First-principles data

Calculations on Ba₂GaAgO₄ [P4/mmm] with LMBJ yield a m_e* of 0.39 m₀.
Calculations on Pd7Cu [Fm-3m] with SevenNet-0 (machine-learned potential) (remark: without LO-TO splitting) yield a highest optical phonon frequency at Γ of 183 cm^-1.
With r2SCAN meta-GGA, we obtain for V₂Sn₃Se₁₀ [P-3m1] (pressurized to 8 GPa) a net spin moment of 0.16 μB/atom.
Calculations on Hf4VCN4 [I4mm] with r2SCAN meta-GGA yield an average volume per atom of 11.2 Å³/atom.
With DFT (PBEsol), we obtain for TmCuGe [P6₃mc] (-1.2% uniaxial deformation along [11-20]) a lattice parameter along the a axis of 4.177 angstrom, a cell length c of 7.302 angstrom, a theoretical density of 9.248 g/cm3, an average nearest-neighbour interatomic distance of 2.587 angstrom, a d_min(Cu–first shell) of 2.406 angstrom and a longest Cu–X distance (X = first-shell neighbor) of 2.418 angstrom.
Calculations on MnFeNi₆ [P4/mmm] (shear strain of +3.6% between the [110] and [001] directions) with DFT (PBEsol) yield a net spin moment of 1.20 μB/atom.
Calculations on NbBAsO [P4/nmm] with r2SCAN meta-GGA yield an average volume per atom of 12.9 Å³/atom.
With DFT (PBEsol), we obtain for Sr₂AuCd₃ [Imm2] an average volume per atom of 27.3 Å³/atom.
As measured, HfGeO4 (I41/a) has a volume of 10.34 Å³/atom (diffraction). With DFT (PBEsol), we obtain for hafnium germanate (HfGeO₄) [P2₁/c] an average volume per atom of 10.8 Å³/atom.
Calculations on Ba₉Ge₄O [I4/m] (+1.5% uniaxial deformation along [001]) with DFT (PBEsol) (remark: doubtful: the gap is so narrow that the bands may be crossed or inverted) yield a computed minimum direct band gap of 0.066 eV.
Calculations on WNi7 [P-6m2] with DFT (PBEsol) yield an average volume per atom of 11.0 Å³/atom.
Calculations on LaIrPdSb₂ [P4/nmm] (ε = -4.5% along [001], all other strain components zero) with DFT (PBEsol) yield a density of states within about 0.2 eV of the Fermi energy of 0.414 states/eV per atom, an energy difference ΔE with respect to the unstrained lattice of 26.92 meV/atom and a longitudinal stress in uniaxial tension (+) or compression (−) of -8.798 GPa.